First-principles data

[PBE0-1/3] 3R β-CCuNS: calculated largest eigenvalue gap in the neighborhood of the Fermi level = 4.947 eV, calculated energy gap between occupied and unoccupied states = 4.947 eV; vs observed: band gap 3.6 eV (beta, hexagonal (rhombohedral), powder, UV-visible absorption)
[DFT-HSE06] stannite copper cadmium germanium selenide (No. 121) (remark: doubtful): calculated largest eigenvalue gap in the neighborhood of the Fermi level = 0.849 eV; vs observed: band gap 1.2 eV (α, stannite type)
[DFT-HSE06] rhombohedral double perovskite Ba₂BiO₆Ta, As_{Ta} center, 1/4 substitution: calculated largest eigenvalue gap in the neighborhood of the Fermi level = 1.661 eV, calculated energy gap between occupied and unoccupied states = 1.661 eV; vs observed: Ba2BiO6Ta (R-3): band gap 3.2 eV (film, 40 nm, optical absorption)
[r2SCAN+D3(BJ)-ATM] ordered InP₀.₅As₀.₅ (No. 156), V_{As}⁰ center (site 3 of 4), 48 atoms per supercell (remark: doubtful): calculated largest eigenvalue gap in the neighborhood of the Fermi level = 0.229 eV
[HSE06+D3(BJ)] ZnSiN₂ (zinc silicon nitride) (No. 160), Znᵢ⁰ center, 28 atoms per supercell: calculated largest eigenvalue gap in the neighborhood of the Fermi level = 2.494 eV, calculated energy gap between occupied and unoccupied states = 2.494 eV
[DFT-r2SCAN] CaSiN2 (Pna21), P substituting for N (site 1 of 2), 1 in 16: calculated largest eigenvalue gap in the neighborhood of the Fermi level = 3.754 eV, calculated energy gap between occupied and unoccupied states = 3.754 eV; vs observed: undoped CaSiN2 (Pbca): optical gap 4.5 eV (at an unstated temperature, by diffuse reflectance)
[DFT-HSE06] ordered Ge₀.₅Si₂Sn₀.₅C₂ (No. 82), Si_{Sn}⁰ center, 40 atoms per supercell: calculated largest eigenvalue gap in the neighborhood of the Fermi level = 1.688 eV, calculated energy gap between occupied and unoccupied states = 1.688 eV
[HSE06+D3(BJ)] rhombohedral bismuth(III) telluride: calculated largest eigenvalue gap in the neighborhood of the Fermi level = 0.714 eV, calculated energy gap between occupied and unoccupied states = 0.714 eV; vs observed: band gap 0.14 eV (rhombohedral, ceramic, 300 K, FTIR optical absorption)
[DFT-HSE06] wolframite-type InVO4 (P2/c), Sc substituting for V, 1 in 4: calculated largest eigenvalue gap in the neighborhood of the Fermi level = 2.745 eV, calculated energy gap between occupied and unoccupied states = 2.745 eV, net μ_spin per cell = 2 Bohr magnetons, maximum site-projected spin moment = 0.577 Bohr magnetons
[evGW@r2SCAN] ordered PbZr₀.₇₅Ti₀.₂₅O₃ (No. 8), S_{O} center (site 2 of 7), 8.33% S doping: calculated largest eigenvalue gap in the neighborhood of the Fermi level = 3.346 eV, calculated energy gap between occupied and unoccupied states = 3.346 eV
[DFT-HSE06] ordered Ga₀.₂₅Al₀.₇₅P₀.₂₅As₀.₇₅ (No. 25): calculated largest eigenvalue gap in the neighborhood of the Fermi level = 2.034 eV, calculated energy gap between occupied and unoccupied states = 2.034 eV
[revPBE0] BiSb₂Te₃ (No. 164) (remark: doubtful): calculated largest eigenvalue gap in the neighborhood of the Fermi level = 0.330 eV, calculated energy gap between occupied and unoccupied states = 0.330 eV
[GW (G0W0 from PBEsol)] Sr₂SnO₄ (strontium orthostannate) (No. 138): calculated largest eigenvalue gap in the neighborhood of the Fermi level = 4.639 eV, calculated energy gap between occupied and unoccupied states = 4.639 eV; vs observed: Sr2SnO4 (Cmce): optical gap 4.6 eV (roughly, at an unstated temperature, by optical absorption)
[sX-LDA] ordered Hf₀.₄Zr₀.₄Ti₀.₂Se₂ (No. 156), Zr_{Hf}⁰ center (site 1 of 2), 45 atoms per supercell: calculated largest eigenvalue gap in the neighborhood of the Fermi level = 0.501 eV, calculated energy gap between occupied and unoccupied states = 0.501 eV
[PBEsol0] Mg2ZnO3 (I4/mmm), P substituting for O (next to 2 Mg and 4 Zn), 1 in 15: calculated largest eigenvalue gap in the neighborhood of the Fermi level = 3.188 eV, calculated energy gap between occupied and unoccupied states = 0.000 eV
[HSEsol] CaSnO₃ (calcium tin oxide) (No. 148): calculated largest eigenvalue gap in the neighborhood of the Fermi level = 4.691 eV, calculated energy gap between occupied and unoccupied states = 4.691 eV; vs observed: band gap 4.4 eV (powder, optical absorption)
[DFT-HSE06] 15R-ZnS (R3m), Au substituting for Zn (site 4 of 5), 1 in 15 (remark: doubtful: a missing or small moment may come from starting with too little spin, or none): calculated largest eigenvalue gap in the neighborhood of the Fermi level = 2.639 eV, calculated energy gap between occupied and unoccupied states = 0.000 eV; vs observed: undoped ZnS (phase not stated): band gap 3.54 eV (300 K, direct)
[GAM] Cd5STe4 (I-4m2), neutral Te interstitial, 30-atom cell: calculated largest eigenvalue gap in the neighborhood of the Fermi level = 0.475 eV, calculated energy gap between occupied and unoccupied states = 0.475 eV
[HISS] barium calcium zinc telluride BaCaZnTe₃ (No. 63): calculated largest eigenvalue gap in the neighborhood of the Fermi level = 2.434 eV, calculated energy gap between occupied and unoccupied states = 2.434 eV
[DFT-HSE06] BiBr₆CsGe (No. 149), Te_{Br} center, 1/18 substitution: calculated largest eigenvalue gap in the neighborhood of the Fermi level = 1.838 eV, calculated energy gap between occupied and unoccupied states = 1.361 eV, net μ_spin per cell = 1 Bohr magnetons, maximum site-projected spin moment = 0.556 Bohr magnetons
[RS-DDH] potassium lithium scandium chloride K₂LiScCl₆ (No. 87), Cs_{K} center, 1/10 substitution: calculated largest eigenvalue gap in the neighborhood of the Fermi level = 7.050 eV, calculated energy gap between occupied and unoccupied states = 7.050 eV
[GW (G0W0 from r2SCAN)] ordered In₀.₈Al₀.₂As (No. 82), Ga_{In} center, 1/16 substitution: calculated largest eigenvalue gap in the neighborhood of the Fermi level = 0.756 eV, calculated energy gap between occupied and unoccupied states = 0.756 eV
[DFT-HSE06] zirconium tin selenide Zr₄SnSe₁₀, V_{Se}⁰ center (site 4 of 5) in a sheet, 30 atoms per supercell: calculated largest eigenvalue gap in the neighborhood of the Fermi level = 1.269 eV, calculated energy gap between occupied and unoccupied states = 1.269 eV
[HSEsol] Pb4CdSe2Te3 (Cm), neutral Te-on-Pb antisite (site 1 of 4), 30-atom cell: calculated largest eigenvalue gap in the neighborhood of the Fermi level = 0.803 eV, calculated energy gap between occupied and unoccupied states = 0.803 eV